First-principles data

- NbSe2, sheet, -1.2% biaxial strain in its plane: SevenNet-0 (machine-learned potential) lowest optical phonon frequency at Γ (imaginary shown as negative) 104.9 cm^-1
- Al$_{3}$BiO$_{6}$ [Cm, #8]: DFT-PBE conduction-band effective mass 1.22 m₀
- Cd$_{2}$S$_{3}$Zn [P3m1, #156]: DFT-PBE C33 105.4 GPa, C44 17.97 GPa, Poisson's ratio (Voigt–Reuss–Hill average) 0.340, v$_{L}$ (polycrystal) 4.371 km/s, polycrystalline transverse sound velocity 2.152 km/s, Debye temperature (elastic) 249.7 K
- AlInN$_{2}$ [R3m, #160], uniaxial strain ε = -0.8% along [0001]: DFT-PBE atomic volume 13.2 Å3/atom
- Nb2CS MAX phase [P63/mmc]: r²SCAN+rVV10 DOS within ~0.2 eV of E$_{F}$ 0.392 states/eV per atom
- CrNbS$_{4}$ [Cmmm, #65], -2.25% biaxial strain in (001), no Poisson relaxation: DFT (LDA) magnetic moment 0.35 Bohr magnetons per atom
- spinel CuRh$_{2}$S$_{4}$: DFT (LDA) E$_{form}$ -0.66 eV atom⁻¹
- As$_{3}$Ga$_{5}$InP$_{3}$ [Cm, #8]: HSE06@PBE calculated energy gap 1.47 eV
- Si4CSn3 [Pm]: DFT (LDA) atomic volume 21.0 Å3/atom
- Fe3Al [Fm-3m], at 12 GPa: DFT-PBEsol magnetic moment 1.40 Bohr magnetons per atom; vs experiment: Fe3Al (Fm-3m) at ambient pressure: saturation moment per atom 1.3 μB
- Ga$_{2}$Y [P6/mmm, #191], uniaxial strain ε = -3% along [0001]: DFT-PBEsol atomic volume 19.9 Å3/atom; vs experiment: unstrained Ga2Y (P6/mmm): volume 21.10 Å³/atom (diffraction)
- hexagonal diamond Si, (10$\bar{1}$0)-plane biaxial strain: -1%: DFT-PBEsol E$_{strain}$ 2.735 meV per atom, direction-averaged in-plane stress σ$_{ip}$ (positive for tension) -2.191 GPa
- NZr [P6$_{3}$/mmc, #194], uniaxial strain ε = -2% along [1$\bar{1}$00]: SevenNet-l3i5 (machine-learned potential) lowest optical phonon frequency at Γ (imaginary shown as negative) 167.9 cm^-1
- As$_{2}$Cl$_{2}$CrZn$_{3}$ [Cmm2, #35], [010]–[001] shear strain: +6.75%: PW91 magnetic moment 0.50 Bohr magnetons per atom
- S$_{6}$Sn$_{2}$Ti, isolated sheet: DFT-HSE06 IP 7.04 eV
- weberite-type O$_{7}$TaY$_{3}$ [C222$_{1}$, #20]: SevenNet-0 (machine-learned potential) atomic volume 13.7 Å3/atom; vs experiment: volume 13.17 Å³/atom (diffraction)
- bcc In: PW91 bulk elastic modulus 32 GPa; vs experiment: In (fct, I4/mmm): bulk modulus 41.1 GPa
- SeTe$_{3}$Zr$_{2}$ [P3m1, #156], (0001)-plane biaxial strain: -0.5%: DFT (LDA) E$_{strain}$ 0.524 meV per atom, direction-averaged in-plane stress σ$_{ip}$ (positive for tension) -0.623 GPa
- HfSi$_{4}$Ta$_{3}$ [Pmma, #51]: DFT-r2SCAN (remark: doubtful: it includes the strain energy of another functional's geometry) E$_{form}$ -0.27 eV atom⁻¹
- Co$_{6}$FePt$_{7}$ [P4/mmm, #123], at p = 10 GPa: DFT-PBE unit-cell parameter a 2.667 angstrom, cell length c 25.70 angstrom, density ρ 16.13 g/cm3, mean NN distance 2.629 angstrom, minimum first-shell distance around Pt 2.625 angstrom, longest Pt bond length in the first coordination shell 2.667 angstrom
- AlInGa2S6 [R3], +5.4% shear strain between [0001] and [1-100]: HSE06@PBE (remark: doubtful: the step to a band edge, which was taken from another method's bands, may not hold here) calculated energy gap 1.89 eV
- CGeSi$_{2}$ [P$\bar{4}$m2, #115]: MACE-MPA-0 (machine-learned potential) (remark: doubtful: it relaxed to a cell whose proportions differ from the given one's by over 8%) atomic volume 14.9 Å3/atom
- Ge$_{3}$Si$_{7}$ [Imm2, #44], +3% biaxial strain in (001), no Poisson relaxation: DFT-PBE calculated energy gap 0.39 eV; vs experiment: Si0.7Ge0.3 (alloy, amorphous): optical gap 1.55 eV (film, hydrogenated (a-Si1-xGex:H), glow discharge)
- Ge$_{2}$HfO$_{8}$Zr [I$\bar{4}$, #82], (001)-plane biaxial strain: -1.5%: SevenNet-0 (machine-learned potential) atomic volume 10.5 Å3/atom